First-principles data

wurtzite magnesium telluride [P6₃mc, #186] by DFT (LDA) -> volume 32.5 Å³ per atom [experiment: volume 32.42 Å³/atom (diffraction)]
monoclinic Sc₄TiO₈ [C2/m, #12], +0.75% biaxial strain in the (010) plane by DD-r2SCANH -> calculated smallest direct gap 5.378 eV
Au2HgGeS2Te2 [C2] by DFT-PBEsol -> volume 27.3 Å³ per atom
AlSb [P63/mmc], +2% biaxial strain in the (0001) plane by rMS-RPBEl -> density of states within about 0.2 eV of the Fermi level 0.355 states/eV per atom, mean Fermi velocity 8.505 10⁵ m/s, mean in-plane stress, positive in tension 1.151 GPa
tetragonal HfMnAu₄ [P4/mmm, #123], at 8 GPa by rSCAN -> net moment 0.69 μB per atom
rhombohedral RbRhTe₂ [R3m, #160] by DFT-PBEsol -> hole mass (harmonic mean over directions) 0.680 m_e, shear modulus (Hill average) 23.30 GPa, Young's modulus (Hill average) 59.60 GPa, elastic constant C11 91.82 GPa, elastic constant C12 35.91 GPa
orthorhombic ordered NiMo₀.₅W₀.₅Ge₂Si₂ [C222, #21] by vdW-DF3-opt2 -> volume 14.1 Å³ per atom
χ-WCo₃, -3% biaxial strain in the (10-10) plane by DFT-r2SCAN (remark: without LO-TO splitting) -> top optical phonon 331 cm⁻¹
monoclinic ordered Hg₀.₅Zn₀.₅Se₀.₇₅Te₀.₂₅ [C2, #5] by Stillinger-Weber (force field) -> lowest optical phonon at the zone centre (negative if imaginary) 69.23 cm⁻¹
monoclinic GaB₃P₃Sb [Cm, #8] by MS-B86bl -> energy of formation -0.12 eV per atom
orthorhombic BaSrCoPdN [Imma, #74] by DFT (LDA) -> density of states within about 0.4 eV of the Fermi level 0.489 states/eV per atom
tetragonal Mg₃BN₃ (magnesium boron nitride) [P4/mmm, #123] by DFT-PBEsol -> shear modulus (Hill average) 50.70 GPa, Young's modulus (Hill average) 133.2 GPa, elastic constant C11 277.4 GPa, elastic constant C12 21.68 GPa, elastic constant C13 51.52 GPa
Be2Zn3S2Se3 [R3m] by PET-OMat-S (machine-learned potential) -> lowest optical phonon at the zone centre (negative if imaginary) 43.45 cm⁻¹
rhombohedral LN [R3c, #161] by LAK -> volume 11.0 Å³ per atom [experiment: volume 10.55 Å³/atom (diffraction)]
orthorhombic Nb₃V₂Ge [Cmmm, #65] by revTPSS -> density of states within about 0.4 eV of the Fermi level 1.043 states/eV per atom
tetragonal Sr₂ScAg₃ [P4/mmm, #123] by DFT-HSE06 (remark: without LO-TO splitting) -> top optical phonon 156 cm⁻¹
Cu3Ni [R-3m] by PET-OMat-S (machine-learned potential) (remark: without LO-TO splitting) -> top optical phonon 267 cm⁻¹
monoclinic ordered CaHf₀.₅Zr₀.₅Sb₀.₅P₁.₅ [Pm, #6], at 4 GPa by DFT-r2SCAN -> density of states within about 0.2 eV of the Fermi level 0.147 states/eV per atom
trigonal Ti₃VC₂Sb₂ [P3m1, #156] by PET-OMAD-S (machine-learned potential) -> bulk modulus 150 GPa
triclinic Rb₃LuBrCl₅ [P1, #1] by HISS -> calculated band gap 6.59 eV
rhombohedral RbCl (rubidium chloride) [R3m, #160] by DFT-HSE06 -> calculated smallest direct gap 6.002 eV [experiment: RbCl (Fm-3m): band gap 8.3 eV]
YSc2GaN4 [Pmm2], on the lattice of YIn2GaN4 by DFT-r2SCAN -> calculated smallest direct gap 2.969 eV
rhombohedral ordered Ga₀.₆Al₀.₄P₀.₈As₀.₂ [R3m, #160] by DFT-HSE06 (remark: doubtful: it includes the strain energy of another functional's geometry) -> energy of formation -0.58 eV per atom
ZnIn2GeN4 [I-42m] by DFT (LDA) (remark: without LO-TO splitting) -> top optical phonon 686 cm⁻¹